With SCAN, we obtain for Ge2TeS [Pm] a GeTe–GeS mixing energy (R3m endmembers as reference) of 40.90 meV/atom.
Calculations on the (11-20) surface of InGa2SbAs2 [P3m1] (4.3 Å thick) with r²SCAN yield a CBM depth below vacuum of 3.75 eV.
With revPBE, we obtain for the (10-10) surface of w-boron nitride (11.0 Å thick) a CBM depth below vacuum of 2.39 eV. Measurements on BN (cubic, F-43m) find an electron affinity of -0.3 eV.
Calculations on the (11-20) surface of MgZn3S4 [P3m1] (3.8 Å thick) with RPBE yield a CBM depth below vacuum of 2.60 eV.
With rigid-ion Morse (force field), we obtain for the (001) surface of lithium iron(III) oxide [I4_1/amd] (6.1 Å thick) a surface formation energy of 2.21 J m-2.
Calculations on the (110) surface of HP3-silicon disulfide (12.0 Å thick) with HSE06@PBE yield a calculated band gap E_g of 3.59 eV.
With LDA, we obtain for the (100) surface of CuH2 [P4_2/mnm] (6.3 Å thick) a workfunction of 5.42 eV.
Calculations on nitrogen at the carbon position (next to 6 Ta) in tetratantalum hafnium pentacarbide [C2/m] (1 in every 15 substituted) with PET-MAD-S 1.6 (machine-learned potential) yield a ΔE_sub of -0.88 eV.
Calculations on germanium at the aluminum position (site 1 of 5) in Al5As4Sb [R3m] (1 in every 20 substituted) with PBEsol yield a ΔE_sub of 1.42 eV.
With PET-OMAD-S (machine-learned potential), we obtain for copper at the platinum position in cubic Laves phase CaPt2 (1 in every 16 substituted) a ΔE_sub of 0.73 eV.
Calculations on CsCl-type rubidium iodide [Pm-3m] with PBEsol yield a formation enthalpy of -1.64 eV per atom. Measurements on RbI (Fm-3m) find a formation enthalpy of -330 kJ/mol (298 K, thermochemical table).
Calculations on the (100) surface of Ni2GeSi [Pmn21] (8.5 Å film) with PBE yield a ⟨d_NN⟩ of 2.295 Å, a slab thickness between the outermost nuclei of 6.880 Å and a separation of the closest pair of atoms of 2.242 Å.
With HSE06, we obtain for a neutral O interstitial in rutile TiO2 [P42/mnm] (24-atom cell) a calculated largest energy gap near the Fermi level of 3.596 eV and a calculated gap between the highest occupied and lowest unoccupied levels of 3.596 eV. Measurements on undoped TiO2 (rutile, P42/mnm) find a band gap of 3.0 eV (bulk).
With PBE, we obtain for a neutral interstitial copper atom in InAlN2 [P3m1] (36-atom cell, chemical potentials of the pure elements) (remark: doubtful: it includes the strain energy of another functional's geometry) an energy of formation of 4.01 eV.
Calculations on Ge substituting for B in CsBe2BO3F2 [R32] (1 in 4) with PBE yield an a-axis lattice constant of 4.565 Å, a c of 21.69 Å, a mean distance between the dopant and its 3 nearest neighbours of 1.782 Å and a ΔV/V (per-atom volumes) of 2.818 %.
Calculations on fluorine at the oxygen position (4-fold site) in Ba2LaNbO6 [C2/m] (16.7% F doping) with PBE yield an a-axis lattice constant of 10.59 Å, a b-axis lattice constant of 6.375 Å, a c of 6.180 Å, a mean separation between the doped site and its nearest neighbour (NN) of 2.360 Å and a ΔV/V (per-atom volumes) of 2.922 %.
Calculations on the (0001) surface of NaBi3 [P6_3/mmc] (5.6 Å thick) with PET-MAD-S 1.6 (machine-learned potential) yield a surface formation energy of 0.24 J m-2.
Calculations on sulfur at the chlorine position in Rb2SbCl6 [Fm-3m] (1 in every 24 substituted) with PBEsol yield an electronic density of states near the Fermi level (within about 0.4 eV) of 0.198 states/eV per atom.
With PBE, we obtain for aluminum at the germanium position (site 5 of 5) in Ge5S2Te3 [Cm] (20% Al doping) a calculated gap between the highest occupied and lowest unoccupied levels of 0.000 eV.
With PBE, we obtain for the (11-20) surface of Ga3Al2P2As3 [R3m] (8.0 Å thick) a surface formation energy of 0.66 J m-2.
Calculations on a neutral oxygen vacancy (4-fold site) in SnSiO4 [P-42_1m] (24-atom cell, chemical potentials of the pure elements) with PBE (remark: doubtful: it includes the strain energy of another functional's geometry) yield an energy of formation of 3.25 eV.
With PBEsol, we obtain for a neutral arsenic vacancy (next to 4 Ga) in Ga2Al2P3As [Pm] (32-atom host supercell) a calculated largest energy gap near the Fermi level of 0.215 eV and a calculated gap between the highest occupied and lowest unoccupied levels of 0.000 eV.
With PBE+D3(BJ), we obtain for Bi2Sb2STe2Se3 [Pm] a formation enthalpy of -0.27 eV per atom.
Calculations on Sn2SiGeO8 [Pmmm] with r²SCAN yield an average nearest-neighbor distance around Si (CN = 6) of 1.878 Å.
Calculations on the (11-20) surface of GaAl3O6 [R-3] (4.9 Å film) with PBEsol yield a CBM depth below vacuum of 3.99 eV.
With PW91, we obtain for the (100) surface of TiIrSi2 [Pmn21] (3.9 Å film) an electronic density of states near the Fermi level (within about 0.2 eV) of 0.962 states/eV per atom.
With PBE, we obtain for the (100) surface of tungsten digermanide [I4/mmm] (8.3 Å thick) a calculated band gap E_g of 0.00 eV.
With LDA, we obtain for In2AlGaSb4 [Pm] (remark: doubtful) an arithmetic mean of the Voigt and Reuss shear moduli of 25.05 GPa, an E_Hill of 64.16 GPa, a Hill-averaged Poisson ratio of 0.281, an empirically estimated Vickers hardness of 3.782 GPa, a longitudinal sound speed in the polycrystalline material of 3.871 km s⁻¹ and a transverse elastic wave velocity in the polycrystal of 2.137 km s⁻¹.
With PBE, we obtain for BeTiCTe [R3m] (remark: doubtful: it includes the strain energy of another functional's geometry) a formation enthalpy of 0.31 eV per atom.
Calculations on GaInAsSb [R3m] with PBEsol yield an electronic density of states near the Fermi level (within about 0.2 eV) of 0.098 states/eV per atom.
Calculations on a neutral selenium vacancy in NbSnS3Se [P3m1] (24-atom host supercell) with optB88-vdW yield an electronic density of states near the Fermi level (within about 0.4 eV) of 0.287 states/eV per atom.
With r²SCAN, we obtain for Zr5GaSn3 [P6_3/mcm] a cell volume per atom of 21.4 Å^3/atom. In experiments on it, the volume is 21.21 Å³/atom (diffraction).